Calculated properties

At the r2SCAN meta-GGA level, Cd₂HfSnO₆ (space group R3) (under biaxial strain of +3% in the (0001) plane, other dimensions fixed) (remark: without LO-TO splitting) shows a top optical phonon of 683 cm⁻¹.
According to rVV10, Au₂Al₂SeS₃ (space group Pm) has a mean electron mass of 0.44 electron masses.
According to DFT-LDA, TiTa₄ (space group R-3m) (-2.4% equibiaxial strain in (0001)) has a volume of 16.7 Å³ per atom.
At the LAK level, K₂SeCl₄ (space group I4/mmm) shows a volume of 29.0 Å³ per atom.
According to rVV10, Po₃TeSe₈ (space group P2/m) has an energy of formation of -0.06 eV per atom.
At the r2SCAN meta-GGA level, ordered NbSe₀.₇₅S₀.₂₅ (space group P-6m2) (remark: without LO-TO splitting) shows a top optical phonon of 370 cm⁻¹.
At the r2SCAN meta-GGA level, CsHF (space group C2/m) (remark: without LO-TO splitting) shows a top optical phonon of 4234 cm⁻¹.
At the WC level, AlN (space group F-43m) shows a volume of 10.5 Å³ per atom. Experimentally, AlN (P63mc) has a volume of 10.43 Å³/atom (diffraction).
At the DFT (PBEsol) level, ZrRhPdCu (space group Pmmm) shows a transverse speed of sound in a polycrystal of 2.934 km/s and an elastic Debye temperature of 397.9 K.
At the rVV10 level, HfPt₃S₆Se₂ (space group P3m1) (remark: doubtful: the gap is so narrow that the bands may be inverted) shows a mean electron mass of 0.64 electron masses.
At the DFT-LDA level, Mg₄Pd₃In (space group P4/mmm) (fixed Mg₄Ag₃In cell) shows a calculated band gap of 0.00 eV.
According to r2SCAN-L, NaCl-type SiTe (remark: doubtful: it includes the strain energy of another functional's geometry) has an energy relative to the Cmc21 structure of 316.3 meV/atom.
According to SG4, HfCu₂ (space group P6/mmm) (+1.5% equibiaxial strain in (0001)) (remark: without LO-TO splitting) has a top optical phonon of 231 cm⁻¹.
At the MACE-MPA-0 (machine-learned potential) level, VCu3Zn2 (space group P4/mmm) shows a highest zone-centre vibration of the computed cell of 231.3 cm⁻¹.
At the r2SCAN+SOC level, ordered Ca₂Sb₀.₅As₀.₅ (space group P4/mmm) shows a volume of 30.8 Å³ per atom.
According to DFT (PBEsol), CsAgO₂ (space group C2/c) (remark: doubtful) has a mean electron mass of 2.18 electron masses.